Calculated properties

Formula & Space group & Case & experiment & Method & Remark & Computed smallest direct gap [eV] \\
\hline
bismuth tellurium chloride & #186 & +1.6% biaxial (0001) strain at constant perpendicular cell length & BiTeCl (P63mc): band gap 0.77 eV (an absorption edge that doping may raise slightly, at 5 K, by infrared transmission, on thin flakes) & r2SCAN+D3(BJ) & - & 1.445 \\
Pb2HfTiO6 & Pmm2 & +1.6% biaxial strain in the (001) plane & - & r2SCAN & - & 2.739 \\
BaMgNa$_{2}$O$_{8}$P$_{2}$ & #147 & -2.25% isotropic strain within the (0001) plane & - & HSE06@PBE & - & 7.224 \\
wurtzite BeO & P63mc & -0.5% biaxial strain in the (0001) plane & unstrained BeO (P63mc): band gap 10.6 eV & HSE06@PBE & - & 9.620 \\
rutile-type beryllium difluoride & #136 & - & - & HSE06@PBE & - & 11.12 \\
elemental sulfur & #152 & +2.4% isotropic strain within the (11$\bar{2}$0) plane & - & PBE+D3(BJ) & - & 1.835 \\
titanium(IV) oxide & #205 & with the lattice vectors of SnO$_{2}$ & unstrained TiO2 (anatase, I41/amd): smallest direct gap 3.98 eV (experiment quoted from earlier work) & HSE06 & - & 2.777 \\
zinc tin nitride & #166 & with the lattice vectors of ZnGeN$_{2}$ & - & PBE0@PBE & - & 3.403 \\
Ge$_{3}$Si$_{7}$ & #8 & +3% [001]/[010] shear strain & - & GFN1-xTB (tight binding) & - & 0.725 \\
PbS$_{4}$Sc$_{2}$ & #62 & - & - & r2SCANh & - & 2.713 \\
Cl$_{4}$HfI$_{4}$Zr & #3 & - & - & PBE0 & - & 3.564 \\
BaSeO4 & F-43m & at 5 GPa & - & HSE06@PBE & - & 5.376 \\
Si$_{3}$Sn$_{5}$ & #215 & with the lattice vectors of Sn$_{5}$Ge$_{3}$ & - & HSE06 & - & 0.242 \\
lanthanum lutetium oxide & #156 & under 16 GPa & LaLuO3 (Pnma): optical gap 5.6 eV (at an unstated temperature, on a single crystal) & SCAN & - & 4.826 \\
BNO$_{2}$ & - & nanosheet & - & rev-vdW-DF2 & - & 0.366 \\
Cd$_{2}$IP & #156 & - & - & HSE06@PBE & - & 0.841 \\
SnSi4Ge5 & Imm2 & +2% biaxial strain in the (001) plane & - & GFN1-xTB (tight binding) & doubtful: the gap is so narrow that the bands may be crossed or inverted & 0.163 \\
HfZrO4 & P-4m2 & - & - & HSE06@PBE & - & 6.403 \\
caesium lead triiodide & #221 & with the lattice vectors of CsPbBr$_{3}$ & - & HSE06+D3(BJ) & - & 1.217 \\
AlB$_{3}$N$_{4}$ & #25 & - & - & HSE06@PBE & - & 4.073 \\
GeSi & #164 & - & - & RPBE & - & 0.573 \\
GaIn$_{3}$Se$_{2}$Te$_{2}$ & #156 & -1.2% isotropic strain within the (0001) plane & - & PBE+D3(BJ) & - & 0.200 \\
alpha-quartz SiO2 & P3221 & +2.4% biaxial strain in the (10-10) plane, other dimensions held & unstrained SiO2 (P42/mnm): optical gap 8.75 eV (single crystal, 290 K, optical absorption threshold) & HSE06@PBE & - & 7.592 \\
Mg$_{6}$S$_{3}$SeTe$_{2}$ & #156 & - & - & HSE06@PBE & - & 2.118 \\